optB88-vdW run on Ni2OSI2 (space group Pmm2), on the lattice of Ni2OSBr2 finished: density of states N(E) averaged over approximately E_F ± 0.2 eV = 0.657 states/eV per atom
r2SCAN meta-GGA run on Si₂CN (space group #166) finished: density of states N(E) averaged over approximately E_F ± 0.2 eV = 0.146 states/eV per atom
WC run on Fe2Ni (space group I4/mmm), at 4.5 GPa finished: density of states N(E) averaged over approximately E_F ± 0.2 eV = 0.754 states/eV per atom, mean Fermi speed = 3.755 10⁵ m/s, spin polarisation of the electronic states near the Fermi level = -23.16 %, maximum local spin moment = 2.443 μB
DFT (PBE) run on CuBiOTe (space group P4/nmm), +1% biaxial strain in the (001) plane, other dimensions held finished: density of states N(E) averaged over approximately E_F ± 0.2 eV = 0.105 states/eV per atom, ΔE vs. the undeformed cell = 1.805 meV per atom, average in-plane normal stress (+ tensile, − compressive) = 1.579 GPa
DFT (PBE) run on Y₂PCl₃ (space group #123), (100) in-plane biaxial strain of +1.5% (remark: doubtful) finished: density of states N(E) averaged over approximately E_F ± 0.2 eV = 0.254 states/eV per atom
DFT (PBEsol) run on Ba₃Al₂Si₂ (space group #71) finished: density of states N(E) averaged over approximately E_F ± 0.2 eV = 0.536 states/eV per atom
PBE+D4 run on Mg₂AgCd (space group #225) finished: density of states N(E) averaged over approximately E_F ± 0.2 eV = 0.274 states/eV per atom, mean Fermi speed = 12.63 10⁵ m/s
r2SCAN+rVV10 run on rammelsbergite (NiAs2) (space group Pnnm), +1.6% biaxial strain in the (001) plane, other dimensions held finished: density of states N(E) averaged over approximately E_F ± 0.2 eV = 0.377 states/eV per atom
DFT-LDA run on CrWB₂ (space group #38) finished: density of states N(E) averaged over approximately E_F ± 0.2 eV = 0.561 states/eV per atom, mean Fermi speed = 4.252 10⁵ m/s
r2SCAN meta-GGA run on FeNiB₂ (space group #38) finished: density of states N(E) averaged over approximately E_F ± 0.2 eV = 0.291 states/eV per atom, mean Fermi speed = 4.162 10⁵ m/s, spin polarisation of the electronic states near the Fermi level = -3.95 %, maximum local spin moment = 1.720 μB
rev-vdW-DF2 run on Ge₂InSbTe₅ (space group #156), +0.8% [11̄00] uniaxial strain finished: density of states N(E) averaged over approximately E_F ± 0.2 eV = 0.329 states/eV per atom, ΔE vs. the undeformed cell = 0.254 meV per atom, uniaxial stress (+ tensile, − compressive) = 0.344 GPa
DFT (PBE) run on Heusler Ni₂MnSb (space group #225) finished: density of states N(E) averaged over approximately E_F ± 0.2 eV = 0.583 states/eV per atom, mean Fermi speed = 4.323 10⁵ m/s, spin polarisation of the electronic states near the Fermi level = -11.84 %, C11 = 136.6 GPa, C12 = 138.4 GPa, C44 = 70.39 GPa
r2SCAN meta-GGA run on hafnium carbide (HfC) (space group #225), in the unit cell of HfN finished: density of states N(E) averaged over approximately E_F ± 0.2 eV = 0.120 states/eV per atom
SCAN run on hexagonal MnFeP (space group #189) finished: density of states N(E) averaged over approximately E_F ± 0.2 eV = 0.290 states/eV per atom, spin polarisation of the electronic states near the Fermi level = 11.57 %, maximum local spin moment = 3.248 μB [measured: MnFeP (Pnma): ordered moment 2.6 μB (for Mn)]
PBE+U run on NbWO4 (space group Cmmm) finished: density of states N(E) averaged over approximately E_F ± 0.2 eV = 0.498 states/eV per atom
rSCAN run on TiFe₃N (space group #221) (remark: doubtful) finished: density of states N(E) averaged over approximately E_F ± 0.2 eV = 0.870 states/eV per atom, spin polarisation of the electronic states near the Fermi level = -70.46 %, maximum local spin moment = 2.161 μB
DFT (PBEsol) run on NaZnO₄ (space group #10), +0.75% [010] uniaxial strain finished: density of states N(E) averaged over approximately E_F ± 0.2 eV = 0.756 states/eV per atom, ΔE vs. the undeformed cell = 0.160 meV per atom, uniaxial stress (+ tensile, − compressive) = 0.536 GPa
optB88-vdW run on MoReS₂Se₂ (space group #160) finished: density of states N(E) averaged over approximately E_F ± 0.2 eV = 0.642 states/eV per atom
SCAN run on Hf₂ZrBC₂ (space group #156), +2% [0001] uniaxial strain finished: density of states N(E) averaged over approximately E_F ± 0.2 eV = 0.219 states/eV per atom
r2SCAN meta-GGA run on MoCoSi (space group F-43m) finished: density of states N(E) averaged over approximately E_F ± 0.2 eV = 0.997 states/eV per atom, mean Fermi speed = 2.012 10⁵ m/s, spin polarisation of the electronic states near the Fermi level = 85.33 %, maximum local spin moment = 0.516 μB
DFT (PBE) run on TbNi₄Si (space group #65), (001) in-plane biaxial strain of +1% finished: density of states N(E) averaged over approximately E_F ± 0.2 eV = 1.412 states/eV per atom, spin polarisation of the electronic states near the Fermi level = -57.04 %, maximum local spin moment = 5.787 μB, ΔE vs. the undeformed cell = 2.104 meV per atom, average in-plane normal stress (+ tensile, − compressive) = 2.352 GPa
r2SCAN meta-GGA run on NbNiGe₂Si₂ (space group #5) finished: density of states N(E) averaged over approximately E_F ± 0.2 eV = 0.560 states/eV per atom
rVV10 run on ordered Si₀.₆Ge₀.₄ (space group #166) finished: density of states N(E) averaged over approximately E_F ± 0.2 eV = 0.428 states/eV per atom
rVV10 run on GeV3C3Sn (space group P3m1) finished: density of states N(E) averaged over approximately E_F ± 0.2 eV = 0.690 states/eV per atom